Calculated properties

[BEEF-vdW] YScS2 (space group Cm): volume = 19.8 A^3/atom
[DFT (LDA)] NaMnSe2 (space group I-4m2): volume = 22.0 A^3/atom
[rev-vdW-DF2] Al3NbTi2 (space group Cmmm, no. 65): volume = 16.2 A^3/atom
[DFT-r2SCAN] Cs2SrZn2Se4 (space group C2/m): volume = 31.5 A^3/atom
[DFT-PBEsol] cubic Cs2NaAlF6 (space group Fm-3m): volume = 15.8 A^3/atom; vs experiment: Cs2NaAlF6 (R-3m): volume = 16.42 Å³/atom (diffraction)
[DFT (LDA)] Mo2NbW (space group P4/mmm, no. 123): volume = 15.6 A^3/atom
[DFT-r2SCAN] Fe3Ni2 (space group I4/mmm): volume = 11.3 A^3/atom
[rSCAN] Cu5Y (space group F-43m, no. 216): volume = 14.2 A^3/atom; vs experiment: Cu5Y (P6/mmm): volume = 14.76 Å³/atom (diffraction)
[DFT-r2SCAN] AlCo3Pt2 (space group P2/m, no. 10) (remark: doubtful: the cell isn't fully relaxed): volume = 13.2 A^3/atom
[DFT-r2SCAN] α-elemental tin, ε_[001] = +1.6%, uniaxial: volume = 35.6 A^3/atom; vs experiment: unstrained Sn (Fd-3m): volume = 34.19 Å³/atom (diffraction)
[DFT-HSE06] AtCu (space group F-43m, no. 216): volume = 31.4 A^3/atom
[optB86b-vdW] SrB2SiO6 (space group R-3): volume = 10.3 A^3/atom